Computed values

PBE+U gives F10 Mg1 Mn2 in C2, #5 a net spin moment of 0.46 μ_B/atom.
LAK predicts that Cr1 Fe1 Ni1 Pt1 in P4mm, #99 (lattice fixed to that of MoFePtNi) has a net spin moment of 1.68 μ_B/atom.
PBE+D3(BJ) predicts that ZrVSe2Te2 in Pm (+2.25% shear strain between [010] and [001]) has a net spin moment of 0.21 μ_B/atom.
DFT (PBE) predicts that FePtPdNi in Pmmm (+1% uniaxial strain along [010]) has a net spin moment of 1.19 μ_B/atom.
PBE+U predicts that Ba3 Co1 O6 Pt1 in C2/c, #15 has a net spin moment of 0.27 μ_B/atom.
DFT (PBE) predicts that VNbSe4 in Cmmm (-2% biaxial strain in the (001) plane) has a net spin moment of 0.13 μ_B/atom.
r2SCAN meta-GGA gives LiNbO3-type InFeO3 in R3c (-1% biaxial strain in the (11-20) plane) (remark: not the ground state) a net spin moment of 1.00 μ_B/atom.
DFT (PBE) predicts that O6 Ru1 Sc1 Sr2 in R-3, #148 has a net spin moment of 0.30 μ_B/atom.
DFT (PBEsol) predicts that Mn2NiCuSb2 in R3m (-0.8% uniaxial strain along [0001]) has a net spin moment of 1.42 μ_B/atom.
In the lab, Fe1 Ni3 (Pm-3m) shows a saturation moment per atom of 1.183 μB (magnetic induction). BLYP gives Fe1 Ni3 in Fm-3m, #225 a net spin moment of 1.09 μ_B/atom.
r2SCAN+rVV10 predicts that a freestanding sheet of S6 V1 Y1 (under an in-plane biaxial strain of +4.8%) has a net spin moment of 0.08 μ_B/atom.
r2SCAN meta-GGA gives Li1 O6 Sr3 V1 in R-3c, #167 a net spin moment of 0.00 μ_B/atom.
r2SCAN meta-GGA gives Ag1 F4 Ni1 in P21/c, #14 a net spin moment of 0.17 μ_B/atom.
HSE06 hybrid DFT predicts that O4 Ta1 Ti1 in P-4m2, #115 has a net spin moment of 0.17 μ_B/atom.
DFT (PBEsol) predicts that Cu1 O4 Sc2 in R3m, #160 (remark: doubtful) has a net spin moment of 0.14 μ_B/atom.
rSCAN predicts that Pb2FeTaO6 in Pmm2 (+2% biaxial strain in the (010) plane) (remark: not the ground state) has a net spin moment of 0.50 μ_B/atom.